Calculated properties

r2SCAN predicts that CsThIr4Ge4 [P4mm] has a bulk modulus of 58 GPa. r2SCANh predicts that Ca₂O(SO₄) [P2₁/c] has a volume of 13.0 Å³/atom. r2SCAN gives the (01-12) surface of Y2C [P-3m1] a work function of 2.84 eV. Measurements on Y2C (R-3m) find a work function of 2.9 eV (polycrystal, photoelectron spectroscopy). r2SCAN+rVV10 gives La3BiTe3 [P213] a shear modulus of 31 GPa and a Young's modulus of 79 GPa. r2SCAN predicts that RuIr₈ [I4/mmm] has a formation energy of -0.03 eV/atom. r2SCAN gives the V_{O}× defect in Sc₇HfW₁₁SbO₄₈ [P1] (O-rich conditions) a formation energy of 2.13 eV. derived from a search for surface states (r2SCAN) predicts that Zn₂SiO₄-III [Pnma] (remark: may differ on a face or cut of like energy) has a share of the crystal's semilocal gap that the face keeps of 89 %. r2SCAN predicts that the Zr₂₅Te₄₈ (0001) surface [P3] (slab: large) has an adsorption energy of F by r2SCAN of 0.05 eV. PBEsol predicts that Ti₄W₈Au₃ [I4/mmm] has a net magnetic moment of 0.00 μB/atom. a hydrogen-like model (on r2SCAN+rVV10's band mass) gives interstitial H in Na2Sn3O7 [P-1] (remark: a hydrogen-like estimate) an interstitial hydrogen's donor level below the conduction-band bottom, by DD-RSH-CAM of 0.10 eV and a defect's deepest level by DD-RSH-CAM, from the nearer band edge of 0.10 eV. r2SCAN gives the PtBe (101) surface [P4/mmm] a surface energy of 1.74 J/m2. r2SCAN gives CsPd₂As₂ [Cmcm] a shear modulus of 14 GPa and a Young's modulus of 36 GPa. r2SCAN gives Ti2NbIn2N2 [R3m] a bulk modulus of 154 GPa. r2SCAN gives TiW2Au [P42/mmc] a density of 15.81 g/cm³, an energy above competing phases of 375 meV/atom, a cohesive energy of 5.88 eV/atom and a states at Fermi level of 0.99 per eV per atom. r2SCAN predicts that CsRbY₂Ti₃O₁₀ [P1̄] has a bulk modulus of 60 GPa. SCAN gives YMnSi [P4/nmm] a net magnetic moment of 0.00 μB/atom. r2SCAN+rVV10 predicts that ZnIn₂TiO₆ [R3] has an electron self-trapping energy of 0.25 eV and a depth of the self-trapped electron's level of 1.06 eV. the study of adsorption in BEEF-vdW (on RPBE's structures) predicts that the (0001) surface of MgPd2Ga [P63/mmc] has a spread of the adsorption energy of H over BEEF-vdW's ensemble of 0.12 eV, a spread of the adsorption energy of CO over BEEF-vdW's ensemble of 0.15 eV and a spread of the adsorption energy of H less that of CO over BEEF-vdW's ensemble of 0.16 eV. r2SCAN predicts that the CoIr₆Al (112) surface [P4/mmm] has an adsorption energy of whole H2O in r2SCAN of -0.54 eV. r2SCAN gives the AgCu₆O₈ (010) surface [Pmn2₁] (slab: large) an adsorption energy of F by r2SCAN of 0.63 eV. r2SCAN+U+rVV10 predicts that CuMg(OH)₄ [P1̄] has a volume of 7.8 Å³/atom. HSE06 predicts that CsBaSiTe₃ [C2/m] has a theoretical least direct gap of 2.71 eV and a theoretical band gap with spin-orbit coupling of 2.59 eV. r2SCAN+rVV10 predicts that GeSbTe₂I [R3̄m] has a bulk modulus of 27 GPa. r2SCAN predicts that the MoTe (134̄0) surface [P6₃/m] has a work function of 5.10 eV.